Calculated properties

formula & space group & system & measured & theory & volume [Å³ per atom] \\
\hline
hexagonal Gd2O3 & P-3m1 & -0.8% biaxial strain in the (11-20) plane & unstrained Gd2O3 (Ia-3): volume = 15.70 Å³/atom (diffraction) & PET-OMat-S (machine-learned potential) & 14 \\
Cu$_2$GeSb$_2$Sc$_2$Si & P-4m2 & - & - & r2SCAN meta-GGA & 18 \\